VTiTa2O8 (Imm2, #44) by PBE => volume 11.4 Å³/atom
alpha-SnWO4, biaxially strained by +2.4% in the (010) plane, cell otherwise fixed by PBEsol (remark: doubtful) => hole mass (harmonic mean over directions) 2.840 m_e
B1 NaI, -3% [111] uniaxial strain by r²SCAN (remark: doubtful: differences from other cells or methods may come from unequal k-meshes, smearings or other settings) => lowest optical phonon at the zone centre (negative if imaginary) 114.6 cm⁻¹
Ca2ZrGeO6 (Amm2) by r2SCAN+rVV10 (remark: without LO-TO splitting) => highest zone-center phonon 843 cm-1
MnGeS2 (C2/m, #12) by LDA (VWN)+U => magnetic moment 0.00 μB/atom
Ru3ZrB2 (P6/mmm, #191) by optB88-vdW (remark: doubtful: it includes the strain energy of another functional's geometry) => formation energy -0.44 eV/atom
Mo2NbTaSe8, two-dimensional crystal, uniaxial strain of +1.5% in the sheet plane, transverse to the shortest primitive vector by PBE => density of states within about 0.2 eV of the Fermi level 0.591 states/eV per atom, energy relative to the unstrained cell 2.169 meV/atom, uniaxial stress, positive in tension 1.325 N/m
AlGaAsSb (R3m, #160), (0001)-plane biaxial strain: +0.8% by PET-OMAD-S (machine-learned potential) => volume 26.2 Å³/atom
GeSi3O8 (C2, #5), (001)-plane biaxial strain: -0.75% by PBEsol => longest distance from O to its first shell of neighbours 1.743 Å
GaCuS2 (R-3m, #166) by LDA => volume 15.0 Å³/atom [measured: GaCuS2 (I-42d): volume = 18.75 Å³/atom (diffraction)]
AlSc3N4 (Cmmm, #65) by LDA => lowest optical phonon at the zone centre (negative if imaginary) 179.9 cm⁻¹
SnSi5C6 (R3, #146), (0001)-plane biaxial strain: -1.6% by GFN1-xTB (tight binding) => theoretical smallest direct gap 2.744 eV
Tl2CS (R-3m, #166) by PBEsol => formation energy 0.91 eV/atom
AlGa4As2Sb3 (R3m, #160) by vdW-DF-cx (remark: doubtful: it includes the strain energy of another functional's geometry) => formation energy -0.19 eV/atom
GaS (P-6m2) by PBE+D3(BJ) => theoretical smallest direct gap 1.627 eV [measured: GaS (phase not stated): smallest direct gap = 3.05 eV (single crystal, 77 K)]
RhNiAl2 (P4/mmm), +2.4% uniaxial strain along [001], other dimensions held by WC => density of states within about 0.2 eV of the Fermi level 0.437 states/eV per atom, mean Fermi velocity 4.621 10⁵ m/s
MoSSe (P-6m2, #187) by vdW-DF-C09 => hole mass (harmonic mean over directions) 0.820 m_e
NbZr2HfO8 (Pmm2, #25), -0.8% [001] uniaxial strain by PBE => energy relative to the unstrained cell 0.648 meV/atom, uniaxial stress, positive in tension -2.009 GPa
Co3Ti3Ge2Si (P-62m, #189), (0001)-plane biaxial strain: -0.5% by PBEsol => volume 13.0 Å³/atom
HfZrO4 (P-4m2, #115), (001)-plane biaxial strain: +1% by HSE06@PBE => theoretical band gap 6.11 eV
CrTiCN (Cm), -2.4% biaxial strain in the (001) plane by LDA => density of states within about 0.4 eV of the Fermi level 0.631 states/eV per atom, largest spin moment on one atom 1.010 μB
LuTiSi2O7 (C2/c) by PBEsol => formation energy -3.04 eV/atom
Al3Ag3Ni2 (P4mm, #99) by r²SCAN => volume 14.5 Å³/atom
β-InSe (P63/mmc) by SevenNet-0+D3(BJ) (machine-learned potential) => lowest optical phonon at the zone centre (negative if imaginary) 10.58 cm⁻¹